Hf3C2N (P-3m1); r²SCAN; theoretical band gap: 0.00 eV
Ni2Au2Se5 (Pm); r²SCAN+rVV10; theoretical band gap: 0.00 eV
NaCaSb (P-62m); HSE; theoretical band gap: 1.49 eV
Na3BP2O8 (C2/c); an optimally tuned hybrid; theoretical band gap: 9.60 eV
Cu5FeGa4Rh2O13 (P-6m2); r²SCAN+U; theoretical band gap: 0.75 eV
Cu2O2(SeO4) (C2); r²SCAN+rVV10; theoretical band gap: 0.00 eV
CuAlTeS (Cc); r²SCAN; theoretical band gap: 1.82 eV
NaNiPO4 (Fdd2); HSE; theoretical band gap: 4.74 eV
AgZn2InSe4 (I-4); HSE; theoretical band gap: 1.44 eV
Li6Mn2ON2S (P4mm); HSE; theoretical band gap: 2.29 eV
Mn3SiSe5 (P21/c); r²SCAN+rVV10; theoretical band gap: 0.73 eV
NiZrSe5 (Pnma); r²SCAN+rVV10; theoretical band gap: 0.00 eV
Ti2Ni4P3 (P-3m1); r²SCAN+rVV10; theoretical band gap: 0.00 eV
Ba2Sr2MnFeTa2O12 (P-4m2); HSE; theoretical band gap: 2.17 eV
Y2Be2[B2O6(OH)](OH)3 (P21); HSE; theoretical band gap: 6.57 eV
PbF2 (I4/mmm); G0W0 with spin-orbit coupling; theoretical band gap: 4.98 eV [experiment: PbF2 (CaF2 type, Fm-3m): band gap = 5.0 eV (approximate)]
MgAl2B28 (P1); HSE; theoretical band gap: 1.38 eV
As2Se3 (C2/m); HSE; theoretical band gap: 1.05 eV [experiment: As2Se3 (amorphous): optical gap = 1.73 eV (optical absorption and reflectivity)]
Zn3WO6 (R-3); HSE; theoretical band gap: 3.90 eV
MgTi4Mn2 (R-3m); r²SCAN; theoretical band gap: 0.00 eV
Cu3TaO4 (C2/c); r²SCAN; theoretical band gap: 0.83 eV
Gd5Ru2O12 (C2/m); r²SCAN; theoretical band gap: 1.20 eV
NiZrSnO6 (P6322); r²SCAN+U+rVV10; theoretical band gap: 1.30 eV
Ti3FeCo4B2 (P4/mbm); r²SCAN; theoretical band gap: 0.00 eV
beta-MnO2; HSE; theoretical band gap: 2.20 eV [experiment: band gap = 0.26 eV (powder)]
GdBrCl (R3m); HSE; theoretical band gap: 1.16 eV
ZnGa2SnN4 (Pmn21); HSE; theoretical band gap: 2.08 eV
Tl2HgCd3Te5 (Pm); r²SCAN+rVV10; theoretical band gap: 0.95 eV
HfZr3O8 (P-1); DD-r²SCANH with spin-orbit coupling; theoretical band gap: 6.05 eV
LaGa3O6 (P21/c); r²SCAN; theoretical band gap: 3.92 eV
CrTaMo4Te6 (Pm); r²SCAN+rVV10; theoretical band gap: 0.00 eV
NbFeB (P-62m); r²SCAN; theoretical band gap: 0.00 eV